Task: estimate the DFT-LDA result for YNiB₄ (yttrium nickel boride) [Cmmm].
Answer: net magnetic moment μ 0.00 Bohr magnetons per atom

Q: What does r²SCAN+rVV10 give for K₂TeS₂ [Cmc2₁]?
A: The computed smallest direct gap is 1.37 eV.

Q: What does a learned potential, harmonic, on a structure that the potential relaxed and DFT didn't give for NiCoO₂ (nickel cobalt oxide) [R3̄m]?
A: The lowest Γ-point optical phonon frequency from a machine-learned potential (negative if imaginary) is 193 cm⁻¹, the highest zone-centre mode wavenumber from an ML force field neglecting LO/TO splitting is 557 cm⁻¹, the minimum phonon frequency over cell-doubling q-points with a machine-learned interatomic potential (negative values denote imaginary frequencies) is 113 cm⁻¹, the imaginary soft-mode frequency from an ML potential (most negative value, 0 if none) is 0 cm⁻¹, the upper limit of the phonon spectrum predicted by an ML potential is 566 cm⁻¹ and the average phonon frequency from a machine-learning interatomic potential is 309 cm⁻¹.

Q: What does HSE06 hybrid DFT give for LiSrP (lithium strontium phosphide) [P6̄m2]?
A: The formation energy from the elements is -1.01 eV atom⁻¹.

Task: estimate the r²SCAN+rVV10 result for Ra₂Cd₆As₅ (radium cadmium arsenide) [R3̄m].
Answer: density 6.98 g/cm^3, decomposition energy ΔE_d (compound minus competing phases) 44 meV per atom, cohesive energy 2.60 eV atom⁻¹ and DOS(E_F) 0.14 per eV per atom

Q: What does r²SCAN, with a whole hole give for Li2SiF6 [P321] (element: Si, hole: whole)?
A: The position of the first maximum in the first derivative of the full-core-hole Si K-edge XAS spectrum is 1851.1 eV, the energy of the first absorption maximum at the silicon K edge in the full-core-hole (FCH) approximation is 1851.8 eV, the σ_abs at the first Si K-edge XAS peak (FCH) is 0.817 Mb and the position of the silicon K-edge absorption maximum in the full core-hole (FCH) approximation is 1851.8 eV.

Task: estimate the Boltzmann equation in r²SCAN result for Pt₂Sc₂O₇ (platinum scandium oxide) [Fd3̄m] (temperature: 300, grain: 20).
Answer: orientation-averaged phonon thermal conductivity at 300 K from r²SCAN Boltzmann transport calculations 15.02 W/m-K, lowest principal lattice thermal conductivity at 300 K from the phonon Boltzmann equation with r2SCAN force constants 15.02 W/m-K, anisotropy factor κ_lat(max)/κ_lat(min) at T = 300 K from the BTE with the r2SCAN meta-GGA 1.00, mean fractional phonon linewidth at T = 300 K from r²SCAN Boltzmann transport calculations 2.0 %, ratio of coherence conductivity κ_c to total lattice thermal conductivity κ_L at 300 K (BTE with the r2SCAN functional) 4 % and phonon thermal conductivity for 20 nm grains at 300 K calculated with r2SCAN 3.6 W/m-K

Task: estimate the r²SCAN+rVV10 result for 1T-GeI₂.
Answer: lowest optical phonon frequency ω_opt(Γ) 60 cm⁻¹, highest zone-centre vibrational frequency including the LO shift 188 cm⁻¹ and minimum eigenvalue of the static dielectric tensor 6.10

Task: estimate the r2SCAN meta-GGA result for Sn₂SeCl₂ [P3̄m1].
Answer: lowest direct bandgap of the r²SCAN bands used as model input 1.22 eV

Task: estimate the HSE06 hybrid DFT result for KVO3 [Pbcm].
Answer: computed band gap E_g 4.66 eV
Experimentally, KVO3 (Pbcm) has a band gap of 3.1 eV (powder, 295 K, diffuse reflectance).

Q: What does r²SCAN+rVV10 give for CdBr₂·H₂O [Pnma]?
A: The computed band gap E_g is 3.34 eV.

Q: What does rev-vdW-DF2 give for Sn2SeBr2 [R-3m]?
A: The computed band gap E_g is 0.78 eV.